First-principles data

Calculations on trigonal magnesium phosphide (Mg$_{3}$P$_{2}$) [#164] with r2SCAN+rVV10 yield a formation energy of -0.78 eV/atom. In the lab, Mg3P2 (cubic, Ia-3) shows a formation enthalpy of -466 kJ/mol, or -0.966 eV/atom. Calculations on Ru3Rh [P63/mmc] with PBEsol yield a shear modulus of 204 GPa and a Young's modulus of 508 GPa. Calculations on orthorhombic AlV$_{3}$N [#63] with r²SCAN yield a formation energy of -0.73 eV/atom. With r2SCAN+rVV10, we obtain for monoclinic InFeBiTe$_{4}$ [#14] a formation energy of -0.19 eV/atom. With r2SCAN+rVV10, we obtain for trigonal MnTiSc$_{3}$P$_{5}$ [#156] a volume of 17.2 Å³/atom. Calculations on monoclinic antimony tetroxide (SbO$_{2}$) [#5] with r²SCAN yield a computed least direct gap of 3.07 eV. In the lab, SbO2 (Pna21) shows a band gap of 3.26 eV (powder, UV-vis absorption at room temperature). Calculations on monoclinic FeCoLi$_{4}$S$_{4}$ [#8] with r²SCAN yield a largest atomic moment of 3.26 μB, a magnetisation of 0.00 T and a lead of parallel spins over the best other order of -89 meV per magnetic atom. With r²SCAN, we obtain for rhombohedral HfPd$_{2}$O$_{5}$ [#166] a volume of 12.1 Å³/atom. Calculations on hexagonal Nb$_{2}$CoN$_{3}$ [#193] with r²SCAN yield a bulk modulus of 284 GPa. Calculations on orthorhombic SnPb$_{3}$AuKRbCs [#31] with r2SCAN+rVV10 yield a volume of 39.0 Å³/atom. With r2SCAN+U, we obtain for monoclinic TaCoNaO$_{4}$ [#14] a density of 6.93 g/cm³ and an energy above competing phases of 40 meV/atom. Calculations on monoclinic Mo$_{3}$HfO$_{6}$ [#12] with r²SCAN yield a formation energy of -2.25 eV/atom.